Q: What does MACE-MPA-0 (machine-learned potential) give for Mn2Fe3Pt4Ni3 in Amm2 (-1.5% uniaxial strain parallel to [001])?
A: The V/N is 13 Å³/atom.

Task: estimate the PBEsol result for RuMo2Si6 in P-3m1.
Answer: V/N 15 Å³/atom

Q: What does PET-OMAD-S (machine-learned potential) give for Cd3HgZnSe5 in Cc?
A: The V/N is 27 Å³/atom.

Task: estimate the PBE+D3(BJ) result for BiSbTe3 in R3m.
Answer: V/N 33 Å³/atom

Task: estimate the PBEsol result for AgMg2GaSe4 in Pmn21 (+1.2% (010) biaxial strain).
Answer: V/N 26 Å³/atom

Q: What does MACE-MPA-0 (machine-learned potential) give for Fe2CoPd in Pmmm?
A: The V/N is 13 Å³/atom.

Q: What does PET-OMat-S (machine-learned potential) give for In2PAs in P3m1 (P3m1 ordered phase, 50% dissimilar pairs)?
A: The V/N is 28 Å³/atom.

Task: estimate the bond-order (force field) result for zinc blende ZnTe (-0.5% (001) biaxial strain).
Answer: V/N 27 Å³/atom
Experimentally, unstrained ZnTe (F-43m) has a volume of 28.22 Å³/atom (diffraction).

Q: What does MACE-MPA-0 (machine-learned potential) give for CSiO4 in P321?
A: The V/N is 12 Å³/atom.

Q: What does GFN1-xTB (tight binding) give for SnSi3 in P-4m2?
A: The V/N is 24 Å³/atom.

Q: What does PBEsol give for TaSi5Ge6 in P-4m2 (P = 6 GPa)?
A: The V/N is 20 Å³/atom.

Task: estimate the r2SCAN result for galena (lead sulphide).
Answer: V/N 27 Å³/atom
In experiments on PbS (Fm-3m), the volume is 26.15 Å³/atom (diffraction).